{"compound": "CaPtLi2", "space_group": "P4/mmm", "system": "on the lattice of CaPtAu2", "method": "MACE-MPA-0 (machine-learned potential)", "lowest optical phonon frequency at Γ (imaginary shown as negative) [cm^-1]": -39.94}
{"compound": "B2Al4N5As", "space_group": "P3m1", "method": "PET-OMAD-S (machine-learned potential)", "lowest optical phonon frequency at Γ (imaginary shown as negative) [cm^-1]": 50.12}
{"compound": "PbHgBr2I2", "space_group": "C2/m", "method": "r2SCAN+D3(BJ)", "lowest optical phonon frequency at Γ (imaginary shown as negative) [cm^-1]": 22.67}
{"compound": "Cu2IrMg", "space_group": "P4/mmm", "method": "HSE03", "lowest optical phonon frequency at Γ (imaginary shown as negative) [cm^-1]": 159.0}
{"compound": "CdCN2", "space_group": "I-4m2", "method": "DFT (LDA)", "lowest optical phonon frequency at Γ (imaginary shown as negative) [cm^-1]": 123.2, "relative permittivity ε_r (electronic contribution, averaged over directions)": 3.587, "directionally averaged long-wavelength refractive index": 1.894, "linear birefringence (e-ray index minus o-ray index)": 0.591}
{"compound": "In2SnBi2", "space_group": "C2/m", "method": "PET-OMat-S (machine-learned potential)", "lowest optical phonon frequency at Γ (imaginary shown as negative) [cm^-1]": 18.26}
{"compound": "InN", "space_group": "F-43m", "system": "-4.5% biaxial strain in the (110) plane", "method": "PBEsol+D3(BJ)", "lowest optical phonon frequency at Γ (imaginary shown as negative) [cm^-1]": 486.8}
{"compound": "Y2ZrP3", "space_group": "I4/mmm", "system": "+0.5% biaxial strain in the (001) plane", "method": "DFT-PBEsol", "lowest optical phonon frequency at Γ (imaginary shown as negative) [cm^-1]": 103.6}
{"compound": "FeNi3Al4", "space_group": "P4/mmm", "system": "+2.4% biaxial strain in the (100) plane, other dimensions held", "method": "DFT-PBEsol", "lowest optical phonon frequency at Γ (imaginary shown as negative) [cm^-1]": 113.2}
{"compound": "MoGaB4", "space_group": "Immm", "method": "DFT-HSE06", "lowest optical phonon frequency at Γ (imaginary shown as negative) [cm^-1]": 43.46}
{"compound": "Tl4PI", "space_group": "R-3m", "system": "on the lattice of Cs4PI", "method": "DFT-PBEsol", "lowest optical phonon frequency at Γ (imaginary shown as negative) [cm^-1]": -91.06}
{"compound": "Ga2Al2P3Sb", "space_group": "R3m", "method": "GFN1-xTB (tight binding)", "lowest optical phonon frequency at Γ (imaginary shown as negative) [cm^-1]": 27.88}
{"compound": "hexagonal MoTe2", "system": "-3% biaxial strain in the (0001) plane", "method": "r2SCAN+rVV10", "lowest optical phonon frequency at Γ (imaginary shown as negative) [cm^-1]": 23.92, "average κ_L at 300 K [W/(m K)]": 18.75, "κ_ph(300 K) perpendicular to the c axis [W/(m K)]": 26.87, "c-axis lattice thermal conductivity at 300 K [W/(m K)]": 2.525, "orientation-averaged phonon thermal conductivity at 300 K for isotopically pure material [W/(m K)]": 19.99, "measured": "unstrained MoTe2 (P63/mmc): thermal conductivity 19 W/(m K) (single crystal, in the basal plane, 300 K, beam-offset TDTR), thermal conductivity 2.5 W/(m K) (single crystal, along c, 300 K, TDTR)"}
{"compound": "Ta3Pd", "space_group": "Pm-3n", "method": "DFT-PBEsol", "lowest optical phonon frequency at Γ (imaginary shown as negative) [cm^-1]": 84.74}
{"compound": "SrCaO2", "space_group": "I41/amd", "method": "DFT-PBEsol", "lowest optical phonon frequency at Γ (imaginary shown as negative) [cm^-1]": 141.2, "relative permittivity ε_r (electronic contribution, averaged over directions)": 3.877, "average κ_L at 300 K [W/(m K)]": 6.363, "κ_ph(300 K) perpendicular to the c axis [W/(m K)]": 6.333, "c-axis lattice thermal conductivity at 300 K [W/(m K)]": 6.421, "orientation-averaged phonon thermal conductivity at 300 K for isotopically pure material [W/(m K)]": 6.378}
{"compound": "Li3Ga", "space_group": "Fm-3m", "method": "HSEsol", "lowest optical phonon frequency at Γ (imaginary shown as negative) [cm^-1]": 209.9}
{"compound": "Heusler MnFe2Si", "system": "-0.8% biaxial strain in the (110) plane", "method": "DFT-HSE06", "remark": "doubtful", "lowest optical phonon frequency at Γ (imaginary shown as negative) [cm^-1]": -745.5}
{"compound": "KSeO2F", "space_group": "P2_1/m", "method": "DFT-HSE06", "lowest optical phonon frequency at Γ (imaginary shown as negative) [cm^-1]": 43.74}
{"compound": "MoSi2-type AlAu2", "space_group": "I4/mmm", "method": "PET-OMat-S (machine-learned potential)", "lowest optical phonon frequency at Γ (imaginary shown as negative) [cm^-1]": 76.60}
{"compound": "CdInAlO4", "space_group": "Imma", "method": "PET-MAD-S 1.6 (machine-learned potential)", "lowest optical phonon frequency at Γ (imaginary shown as negative) [cm^-1]": 110.4, "average κ_L at 300 K [W/(m K)]": 11.63, "orientation-averaged phonon thermal conductivity at 300 K for isotopically pure material [W/(m K)]": 11.79}
{"compound": "As2SSe2", "space_group": "R-3m", "system": "+3% biaxial strain in the (0001) plane", "method": "DFT (LDA)", "lowest optical phonon frequency at Γ (imaginary shown as negative) [cm^-1]": 57.83}
{"compound": "Ca2AgGa", "space_group": "Fm-3m", "method": "SevenNet-0 (machine-learned potential)", "lowest optical phonon frequency at Γ (imaginary shown as negative) [cm^-1]": 62.23}
{"compound": "In2GaAl2P5", "space_group": "I-4m2", "method": "DFT-r2SCAN", "lowest optical phonon frequency at Γ (imaginary shown as negative) [cm^-1]": 61.68, "average κ_L at 300 K [W/(m K)]": 32.78, "κ_ph(300 K) perpendicular to the c axis [W/(m K)]": 39.77, "orientation-averaged phonon thermal conductivity at 300 K for isotopically pure material [W/(m K)]": 33.12}
{"compound": "VAgSi2", "space_group": "P4/mmm", "method": "DFT-PBEsol", "lowest optical phonon frequency at Γ (imaginary shown as negative) [cm^-1]": -75.14}